Simulation summary

Crystal; Space group; System; Theory; Result; expt.
BeZn3S2Se2; R3m, #160; -; DFT (PBEsol); "lattice parameter along the a axis 3.801 angstrom; cell length c 37.29 angstrom; mass density 4.562 g/cm³; nearest-neighbor distance averaged over all atoms 2.275 angstrom"; -
Ruddlesden-Popper Sr2SnO4; I4/mmm, #139; -; HSE06 hybrid DFT; "lattice parameter along the a axis 4.060 angstrom; cell length c 12.61 angstrom; mass density 5.719 g/cm³; nearest-neighbor distance averaged over all atoms 2.144 angstrom"; a = 4.037, c = 12.53 Å (K2MgF4 type)
Ga2TaSbO8; Cmmm, #65; at 9 GPa; HSE06 hybrid DFT; "lattice parameter along the a axis 6.344 angstrom; b lattice parameter 6.497 angstrom; cell length c 6.073 angstrom; mass density 7.564 g/cm³; nearest-neighbor distance averaged over all atoms 1.950 angstrom; shortest Ga–neighbor distance in the first coordination shell 1.955 angstrom"; -
W2MoCo2Ni7; C2/m; -4.5% biaxial strain in the (010) plane; r2SCAN meta-GGA; "lattice parameter along the a axis 8.423 angstrom; b lattice parameter 5.349 angstrom; cell length c 6.640 angstrom; mass density 12.15 g/cm³; nearest-neighbor distance averaged over all atoms 2.427 angstrom; shortest W–neighbor distance in the first coordination shell 2.423 angstrom"; -
BaSn5; P6/mmm, #191; -; r2SCAN meta-GGA; "lattice parameter along the a axis 5.397 angstrom; cell length c 7.235 angstrom; mass density 6.651 g/cm³; nearest-neighbor distance averaged over all atoms 3.140 angstrom"; a = 5.368, c = 7.097 Å (hexagonal, AlB2-derived variant, 300 K, powder x-ray diffraction with Si internal standard)
Cd4SSe2Te; P4/mmm, #123; at 4.5 GPa; r2SCAN meta-GGA; "lattice parameter along the a axis 3.996 angstrom; cell length c 11.23 angstrom; mass density 7.106 g/cm³; nearest-neighbor distance averaged over all atoms 2.710 angstrom; shortest Te–neighbor distance in the first coordination shell 2.825 angstrom; longest Te–neighbour distance in the first coordination sphere 2.996 angstrom"; -
Ca2PbBiO6; R3, #146; -; r2SCAN meta-GGA; "lattice parameter along the a axis 5.815 angstrom; cell length c 15.03 angstrom; mass density 6.703 g/cm³; nearest-neighbor distance averaged over all atoms 2.205 angstrom; shortest Pb–neighbor distance in the first coordination shell 2.171 angstrom; longest Pb–neighbour distance in the first coordination sphere 2.273 angstrom"; -
Ga2Al4P3As3; Pm; -1.5% biaxial strain in the (001) plane; r2SCAN meta-GGA; "lattice parameter along the a axis 6.718 angstrom; b lattice parameter 3.879 angstrom; cell length c 9.717 angstrom; mass density 3.706 g/cm³; nearest-neighbor distance averaged over all atoms 2.373 angstrom; shortest Al–neighbor distance in the first coordination shell 2.349 angstrom"; -
C14H10; P21; at 3 GPa; HSE06+D3; "lattice parameter along the a axis 7.888 angstrom; b lattice parameter 5.638 angstrom; cell length c 8.933 angstrom; mass density 1.497 g/cm³; nearest-neighbor distance averaged over all atoms 1.133 angstrom; shortest H–neighbor distance in the first coordination shell 1.077 angstrom"; C14H10 (P21): a = 8.458, b = 6.164, c = 9.482 Å (synchrotron powder X-ray diffraction, on the paper's own axes)
Si5C; P2/m, #10; -; r2SCAN meta-GGA; "lattice parameter along the a axis 6.272 angstrom; b lattice parameter 3.572 angstrom; cell length c 8.842 angstrom; mass density 2.555 g/cm³; nearest-neighbor distance averaged over all atoms 2.087 angstrom; conventional unit cell angle β 90.73 °"; -
K3SeO4F; I4/mcm, #140; -; r2SCAN meta-GGA; "lattice parameter along the a axis 7.276 angstrom; cell length c 11.45 angstrom; mass density 3.061 g/cm³; nearest-neighbor distance averaged over all atoms 2.122 angstrom; shortest Se–neighbor distance in the first coordination shell 1.655 angstrom; longest Se–neighbour distance in the first coordination sphere 1.655 angstrom"; -
K2CN2; C2/m, #12; -; HSE06 hybrid DFT; "lattice parameter along the a axis 5.793 angstrom; b lattice parameter 5.734 angstrom; cell length c 5.828 angstrom; mass density 2.148 g/cm³; nearest-neighbor distance averaged over all atoms 1.853 angstrom; conventional unit cell angle β 109.2 °"; a = 5.762, b = 5.669, c = 5.756 Å (X-ray diffraction, on the paper's own axes)
SrO2; I4/mmm, #139; at 12 GPa; HSE06 hybrid DFT; "lattice parameter along the a axis 3.434 angstrom; cell length c 6.392 angstrom; mass density 5.269 g/cm³; nearest-neighbor distance averaged over all atoms 1.794 angstrom; shortest O–neighbor distance in the first coordination shell 1.458 angstrom; longest O–neighbour distance in the first coordination sphere 1.458 angstrom"; SrO2 (tetragonal, I4/mmm) at ambient pressure: a = 3.568, c = 6.616 Å, density = 4.71 g/cm³ (X-ray density)
PtNi4Al5; P4/m; -3% biaxial strain in the (001) plane; r2SCAN meta-GGA; "lattice parameter along the a axis 6.307 angstrom; cell length c 3.062 angstrom; mass density 7.699 g/cm³; nearest-neighbor distance averaged over all atoms 2.488 angstrom; shortest Al–neighbor distance in the first coordination shell 2.473 angstrom; longest Al–neighbour distance in the first coordination sphere 3.062 angstrom"; -
Ti2Pt2SiGe; P21/m, #11; at 8 GPa; r2SCAN meta-GGA; "lattice parameter along the a axis 6.289 angstrom; b lattice parameter 3.780 angstrom; cell length c 7.369 angstrom; mass density 11.12 g/cm³; nearest-neighbor distance averaged over all atoms 2.452 angstrom; ⟨d⟩ from the Pt site to its 12 NNs 2.747 angstrom"; -
TbCrPb; Pnma, #62; -; DFT (PBE); "lattice parameter along the a axis 7.615 angstrom; b lattice parameter 4.516 angstrom; cell length c 8.617 angstrom"; -
InGa4N2As3; R3m, #160; +2.4% uniaxial strain along [11-20]; DFT (PBEsol); "lattice parameter along the a axis 3.720 angstrom; cell length c 46.78 angstrom; mass density 5.652 g/cm³; nearest-neighbor distance averaged over all atoms 2.211 angstrom; shortest Ga–neighbor distance in the first coordination shell 1.927 angstrom; longest Ga–neighbour distance in the first coordination sphere 2.462 angstrom"; -
In3Ga4P6As; R3m; +1% biaxial strain in the (0001) plane; HSE06 hybrid DFT; "lattice parameter along the a axis 4.056 angstrom; cell length c 68.79 angstrom; mass density 4.494 g/cm³; nearest-neighbor distance averaged over all atoms 2.433 angstrom; shortest Ga–neighbor distance in the first coordination shell 2.362 angstrom; longest Ga–neighbour distance in the first coordination sphere 2.477 angstrom"; -
Hg3TeSe2; Cmc21, #36; -1% uniaxial strain along [001]; r2SCAN meta-GGA; "lattice parameter along the a axis 13.44 angstrom; b lattice parameter 7.747 angstrom; cell length c 7.254 angstrom; mass density 7.803 g/cm³; nearest-neighbor distance averaged over all atoms 2.710 angstrom; shortest Se–neighbor distance in the first coordination shell 2.685 angstrom"; -
NiCu6; C2/m, #12; +1.5% uniaxial strain along [010]; r2SCAN meta-GGA; "lattice parameter along the a axis 8.340 angstrom; b lattice parameter 2.555 angstrom; cell length c 7.453 angstrom; mass density 9.236 g/cm³; nearest-neighbor distance averaged over all atoms 2.495 angstrom; shortest Ni–neighbor distance in the first coordination shell 2.488 angstrom"; -
Ni3Sn-type Ti3In; -; -; r2SCAN meta-GGA; "lattice parameter along the a axis 5.903 angstrom; cell length c 4.774 angstrom; mass density 5.958 g/cm³; nearest-neighbor distance averaged over all atoms 2.929 angstrom"; a = 5.89 Å (D0_19 (Ni3Sn type), 298 K, X-ray diffraction)
Ru3Co2Al5; R-3m, #166; at 3 GPa; r2SCAN meta-GGA; "lattice parameter along the a axis 4.118 angstrom; cell length c 25.25 angstrom; mass density 7.469 g/cm³; nearest-neighbor distance averaged over all atoms 2.500 angstrom; shortest Co–neighbor distance in the first coordination shell 2.495 angstrom; longest Co–neighbour distance in the first coordination sphere 2.549 angstrom"; -
C5H5NO3; Pnma; at 2 GPa; r2SCAN+D3(BJ); "lattice parameter along the a axis 7.108 angstrom; b lattice parameter 5.799 angstrom; cell length c 11.73 angstrom; mass density 1.746 g/cm³; nearest-neighbor distance averaged over all atoms 1.164 angstrom; shortest C–neighbor distance in the first coordination shell 1.080 angstrom"; C5H5NO3 (Pnma): a = 7.254, b = 6.47, c = 12.273 Å (293 K, diffraction, on the paper's own axes)
wurtzite GaP; P63mc; -; HSE06 hybrid DFT; "lattice parameter along the a axis 3.848 angstrom; cell length c 6.340 angstrom; mass density 4.113 g/cm³; nearest-neighbor distance averaged over all atoms 2.361 angstrom; shortest P–neighbor distance in the first coordination shell 2.361 angstrom; longest P–neighbour distance in the first coordination sphere 2.372 angstrom"; "GaP (P63mc): a = 3.842, c = 6.335 Å (nanostructure, synchrotron X-ray diffraction); GaP (zinc blende, F-43m): density = 4.138 g/cm³"